In experiments on TaSiAs (P4/nmm), the volume is 16.03 Å³/atom (diffraction). When TaSiAs [Pnma] is calculated with r²SCAN, the volume is 16.1 Å³ per atom.
When Li2PbGeS4 [I-42m] is calculated with r²SCAN, the magnetization M is 0.00 μB per atom.
We ran HSEsol on LiLaAg15Ga8Al7Se32 [P2, No. 3] and found that its magnetization M is 0.00 μB per atom.
When LiCu3I4 [Pnma, No. 62] is calculated with HSE06+D3, the ΔHf is -0.52 eV atom⁻¹.
When RbNaTiGeO5 [Aem2, No. 39] is calculated with HSE06, the calculated electronic band gap is 4.82 eV.
We ran r²SCAN on V14Cd3C7 [R3m, No. 160] and found that its Wulff shape flatness is 4.51, its largest {hkl} Wulff area fraction is 70 %, its average surface energy of the equilibrium crystal shape is 1.13 J/m^2 and its formation energy of a 5 nm nanoparticle is -0.289 eV atom⁻¹.
When ordered LiMg0.75Zn2.25InS5 [P1, No. 1] is calculated with r2SCAN+rVV10, the incompressibility is 60 GPa.
We ran r2SCAN, by a search for non-collinear orders on YMnGe [Pnma, No. 62] and found that its net magnetisation with non-collinear spins allowed is 0.00 μB per formula unit.
We ran r2SCAN+U on MnW3O12 [P-1] and found that its volume is 12.7 Å³ per atom.
When Heusler Co2TiSn [Fm-3m, No. 225] (elements: metals) is calculated with r²SCAN, the formation energy E_f of the most favorable swap defect between two different elements is 2.23 eV.
When half-Heusler ZrIrAs is calculated with HSE06, the calculated minimum direct band gap is 1.07 eV and the bandgap calculated with spin–orbit coupling (SOC) is 0.88 eV.
We ran r²SCAN on CsBaPtAu2 [Cmcm] and found that its crystallographic density Dx is 9.01 g/cm3, its E_compound − E_competing phases is 72 meV/atom, its E_coh per atom is 3.61 eV atom⁻¹ and its D(EF) is 0.51 per eV per atom.